TlMgAlBr7 (space group P-3)
functional: r2SCAN+rVV10
formation energy from the elements: -1.17 eV/atom

Ac5Bi4CsS2 (space group P-3m1, trigonal)
functional: optB86b-vdW
mean atomic volume: 38.2 A^3/atom

H2NiRb2 (space group I4/mmm, tetragonal)
functional: hybrid DFT (HSE06)
calculated band gap: 0.78 eV

BrCsF (space group I4/mmm, tetragonal)
functional: r2SCAN+rVV10
mean atomic volume: 29.8 A^3/atom

LaSe2Tl (space group R-3m, rhombohedral)
functional: DFT (PBE)
mean atomic volume: 32.8 A^3/atom

GaNaO6Ti2 (space group Pmm2, orthorhombic)
functional: DFT (r2SCAN)
mean atomic volume: 12.8 A^3/atom

CaCdSn (space group Pnma, orthorhombic)
functional: r2SCAN+rVV10
mean atomic volume: 26.2 A^3/atom

Co3V2O10 (space group R-3m)
functional: DFT (r2SCAN)
mean atomic volume: 12.9 A^3/atom

I2V (space group Pnnm, orthorhombic)
functional: DFT (r2SCAN)
mean atomic volume: 31.8 A^3/atom

GaO6OsSr2 (space group Cmmm, orthorhombic)
functional: DFT (r2SCAN)
formation energy from the elements: -2.28 eV/atom

CoSO4·H2O (space group C2/c)
functional: DFT (r2SCAN)
transport spin polarization for the optimal current direction: 0.0 %
max. AM spin splitting: 0.00 eV
average altermagnetic spin splitting: 0.000 eV
energy gain of the most stable altermagnetic configuration over the lowest non-altermagnetic one: -4.7 meV per magnetic atom

Cl3Tl (space group C2/m, monoclinic)
functional: rev-vdW-DF2
mean atomic volume: 28.3 A^3/atom

Lu4W3Mo3O24 (space group C2)
functional: DFT (r2SCAN)
calculated band gap: 3.66 eV

CdHfO4Tl2 (space group P2/m, monoclinic)
functional: HSE06+D3
calculated band gap: 1.21 eV

B2MnO4 (space group C2/c, monoclinic), double counting: following, kelvin: 600
functional: PBEsol+DMFT at 600 K
relative DMFT spectral weight of the magnetic ions at the poorer gap edge (taken as 0 for no gap or a gap set by a wide band): 66 %
mean long-time local moment on manganese in dynamical mean-field theory: 4.9 μ_B

rocksalt PSc
functional: DFT (r2SCAN)
formation energy from the elements: -1.69 eV/atom
observed: formation enthalpy = -343 kJ/mol (298 K, Knudsen effusion at 1767-2209 K)